Simulation summary

A 2D sheet of Sb2SeTe2 was studied in DFT-HSE06 (remark: doubtful), where its ionization potential (IP) equals 5.80 eV.
Within rSCAN, a 2D sheet of orthorhombic germanium monosulfide (Pnma, No. 62) (1L) is found to have an ionization potential (IP) of 5.31 eV. Experimentally, GeS (orthorhombic (GeS-type, Pnma)) has an ionisation energy of 5.7 eV (photoemission).
sphalerite-type cadmium selenide (1 1 0) (17.2 Å thick film) was studied in PBEsol+D3(BJ), where its ionization potential (IP) equals 5.66 eV. Experiment gives CdSe (phase not stated) an ionisation energy of 6.62 eV (single crystal, (110) face, 1x1 surface).
Within PBEsol+D3(BJ), a sheet of AlSe (C2/m) (2 layers) is found to have an ionization potential (IP) of 4.90 eV.